Simulation summary

Task: estimate the optB88-vdW result for LiAuH2 (No. 166) (+3% axial strain in the [0001] direction).
Answer: strain energy 2.780 meV atom⁻¹ and longitudinal stress in uniaxial tension (+) or compression (−) 2.709 GPa

Q: What does SevenNet-l3i5 (machine-learned potential) give for MgSc2O (No. 160)?
A: The Voigt–Reuss–Hill shear modulus is 41.88 GPa, the modulus of elasticity (Hill average) is 111.6 GPa, the c11 is 186.1 GPa, the c12 is 117.6 GPa, the c13 is 49.25 GPa and the c33 is 199.6 GPa.

Task: estimate the DFT-PBEsol result for HgZnSe2 (R3m).
Answer: frequency of the lowest Γ-point optical mode (negative values denote imaginary frequencies) 19.62 1/cm

Q: What does EAM (force field) give for TiPdAu2 (No. 59)?
A: The Voigt–Reuss–Hill shear modulus is 31.50 GPa, the modulus of elasticity (Hill average) is 88.25 GPa, the isotropic Poisson ratio (VRH) is 0.401, the speed of sound (longitudinal, polycrystalline) is 3.761 km s⁻¹, the shear sound speed (polycrystalline) is 1.530 km s⁻¹ and the θD from elastic constants is 200.9 K.

Q: What does DFT-PBEsol give for BaAu2InS4 (No. 23)?
A: The incompressibility is 45 GPa.

Q: What does DFT (r2SCAN) give for fluorite CdF2 (Fm-3m) (-0.75% uniaxial strain along [111]) (remark: without LO-TO splitting)?
A: The highest phonon wavenumber at q = 0 (without LO–TO splitting) is 315 1/cm.
Experiment gives unstrained CdF2 (Fm-3m) a highest zone-centre phonon of 315 cm⁻¹ (300 K, Raman scattering).

Q: What does r²SCAN+SOC give for BaCu4As2 (No. 65)?
A: The calculated Eg is 0.0 eV.

Task: estimate the DFT-PBEsol result for Pd2CuAl3 (P4/mmm).
Answer: bulk resistivity at room temperature 9 uOhm cm

Task: estimate the DFT-PBEsol result for Ca2RhCuGa (No. 44) (P = 2 GPa) (remark: without LO-TO splitting).
Answer: highest phonon wavenumber at q = 0 (without LO–TO splitting) 242 1/cm

Q: What does DFT (r2SCAN) give for Zr2N2Te (No. 194) (-1% equibiaxial strain in (0001))?
A: The relative change in the (0001) interplanar spacing is 0.738 %.

Task: estimate the DFT-PBEsol result for ordered AlP0.75As0.25 (No. 121).
Answer: average electron effective mass 0.30 m_0

Q: What does HSE12s give for HfAgNiAl (No. 186)?
A: The calculated Eg is 0.0 eV.